{"formula": "ZrMoCN", "sg": "P3m1", "case": "uniaxially strained by -3% along [0001]", "xc": "LDA", "volume [Å³/atom]": 11.1}
{"formula": "CsLiTa₂O₆", "sg": "Fm3̄m", "xc": "PBEsol", "volume [Å³/atom]": 13.0}
{"formula": "InF₃", "sg": "R3̄c", "case": "at p = 10 GPa", "xc": "AM05", "volume [Å³/atom]": 12.3, "expt.": "InF3 (R-3c) at ambient pressure: volume = 15.19 Å³/atom (diffraction)"}
{"formula": "Au₂Ag", "sg": "P6₃/mmc", "xc": "EAM (force field)", "volume [Å³/atom]": 17.2}
{"formula": "HgNBr", "sg": "P21/c", "case": "at 4 GPa", "xc": "r2SCAN", "volume [Å³/atom]": 24.1}
{"formula": "HfZrN2F2", "sg": "P-4m2", "xc": "PET-MAD-S 1.6 (machine-learned potential)", "volume [Å³/atom]": 11.4}
{"formula": "PbGe₇", "sg": "P3m1", "xc": "PBEsol", "volume [Å³/atom]": 24.8}
{"formula": "W3TaGe2Si6", "sg": "C2/m", "xc": "SevenNet-l3i5 (machine-learned potential)", "volume [Å³/atom]": 14.4}
{"formula": "PbTeO₃", "sg": "P2₁/m", "case": "uniaxially strained by +2% along [010]", "xc": "PBEsol", "volume [Å³/atom]": 17.1, "expt.": "unstrained PbTeO3 (C2/c): volume = 17.79 Å³/atom (diffraction)"}
{"formula": "Cd2ZnS2Se", "sg": "Imm2", "case": "-1.2% uniaxial strain along [010]", "xc": "PBEsol", "volume [Å³/atom]": 23.8}
{"formula": "Ga₂AsSb", "sg": "P3m1", "xc": "r2SCAN", "volume [Å³/atom]": 25.8}
{"formula": "SnSiO₄", "sg": "P3̄m1", "xc": "r2SCAN", "volume [Å³/atom]": 21.8}
{"formula": "Ba₂SrSn₃O₉", "sg": "P4/mmm", "case": "(001) in-plane biaxial strain of +3%", "xc": "PET-MAD-S 1.6+D3(BJ) (machine-learned potential)", "volume [Å³/atom]": 14.4}
{"formula": "In6P5As", "sg": "C222", "case": "+1% biaxial strain in the (001) plane", "xc": "GFN1-xTB (tight binding)", "volume [Å³/atom]": 27.0}
{"formula": "FePtNi6", "sg": "P4/mmm", "case": "+1% uniaxial strain along [100]", "xc": "MACE-MPA-0 (machine-learned potential)", "volume [Å³/atom]": 11.7}
{"formula": "PbAu2O4", "sg": "I41/a", "xc": "PBEsol", "volume [Å³/atom]": 14.3}
{"formula": "inverse perovskite Sc₃InN", "case": "(001) in-plane biaxial strain of +1%", "xc": "PET-OMat-S (machine-learned potential)", "volume [Å³/atom]": 18.2, "expt.": "unstrained Sc3InN (Pm-3m): volume = 17.60 Å³/atom (diffraction)"}
{"formula": "α-Si3N4", "sg": "P31c", "case": "+1.6% biaxial strain in the (0001) plane", "xc": "PET-MAD-S 1.6+D3(BJ) (machine-learned potential)", "volume [Å³/atom]": 10.6, "expt.": "unstrained Si3N4 (P31c): volume = 10.49 Å³/atom (diffraction)"}
{"formula": "BaSrZrTiO₆", "sg": "Pmm2", "xc": "PBEsol", "volume [Å³/atom]": 13.3}
{"formula": "AuCu3-type YIn₃", "xc": "PBE", "volume [Å³/atom]": 25.2, "expt.": "volume = 24.33 Å³/atom (diffraction)"}
{"formula": "MoSSe", "sg": "P3̄m1", "xc": "optB88-vdW", "volume [Å³/atom]": 20.0}
{"formula": "Ni2GeSi", "sg": "P21/m", "case": "+1.6% biaxial strain in the (100) plane", "xc": "PBEsol", "volume [Å³/atom]": 12.7}
{"formula": "ZrTiMo₂Si₄", "sg": "Pmm2", "case": "uniaxially strained by +1% along [001]", "xc": "PBE", "volume [Å³/atom]": 15.9}
{"formula": "WC-type MoC", "xc": "MACE-MPA-0 (machine-learned potential)", "volume [Å³/atom]": 10.3}